Computed values

crystal	space group	functional	remark	result	observed
K4Np3TiS8	#166	r2SCAN+rVV10	-	magnetic moment 0.81 Bohr magnetons per atom	-
SrZrPt	#129	r2SCAN	-	unscreened Drude plasma energy 3.55 eV; minimum unscreened plasma energy over polarizations 1.35 eV; lowest plasmon excitation energy 11.07 eV; LSPR quality factor −ε′/ε″ (λ = 633 nm) 0.04; absorptance averaged over the solar spectrum in the opaque limit 54 %; luminous transmittance of a 10 nm thick film 40 %	-
MgZnPdF6	#163	r2SCAN	-	average electron effective mass 38.00 m_e	-
K2Na2Gd4Nb2O13	#15	r2SCAN	-	V/N 14.7 Å3/atom	volume = 14.74 Å³/atom (294 K, diffraction)
TiMo2Ge6	#21	r2SCAN	-	real part of the dielectric function at 633 nm 14; imaginary part of the dielectric constant at a wavelength of 633 nm 30	-
Rb3NaCa2F9	#164	r2SCAN	-	density of states at the Fermi energy 0.84 per eV per atom	-
RbNaIn2Br6	R3	HSE06	-	calculated minimum direct band gap 2.37 eV; calculated electronic band gap Eg with SOC included 2.09 eV	-
NaScVCl6	#163	r2SCAN+U	-	EFG tensor eigenvalue Vzz for Cl -6.84 ×10²¹ V/m²; ηQ(Cl) 0.10; magnitude of the Cl quadrupole coupling constant 13.5 MHz; highest Cl NQR frequency 6.76 MHz	-
PbGe2Br6	#12	r2SCAN+rVV10	-	formation energy per atom -0.69 eV/atom	-
Th4GeTe4	#12	r2SCAN+rVV10	-	EFG tensor eigenvalue Vzz for Ge 1.37 ×10²¹ V/m²; ηQ(Ge) 0.23; magnitude of the Ge quadrupole coupling constant 6.47 MHz; highest Ge NQR frequency 1.07 MHz	-
CoIr	#12	r2SCAN	-	imaginary part of the dielectric constant due to interband transitions at 3 eV 24; imaginary part of the dielectric constant due to interband transitions at 5 eV 8.2	-
CsHgMoCl6	P312	HSE06	-	largest magnitude of the magnetisation integrated over one Mo-centred atomic sphere 2.10 μ_B	-
TaNb6W	#38	r2SCAN	-	ρ × λ (worst axis) 6.44 ×10⁻¹⁶ Ω m²	-
CsTlMn2Cl6	#15	r2SCAN+U+rVV10	elastically unstable	C11 17.9 GPa; C12 8.9 GPa; C13 7.2 GPa; C22 12.7 GPa; C23 6.7 GPa; C33 16.0 GPa	-
Zr4CSb2P	#164	r2SCAN	-	C11 164 GPa; C12 101 GPa; C13 113 GPa; C33 213 GPa; C44 115 GPa; C14 11.8 GPa	-
Mn2Au5	C2/m	r2SCAN	-	ratio of absorption cross-section to particle volume for a small sphere suspended in water at wavelengths of 400 to 700 nm 16 μm²/μm³; ratio of absorption cross-section to particle volume for a small sphere suspended in water at wavelengths of 700 to 1350 nm 3.8 μm²/μm³	-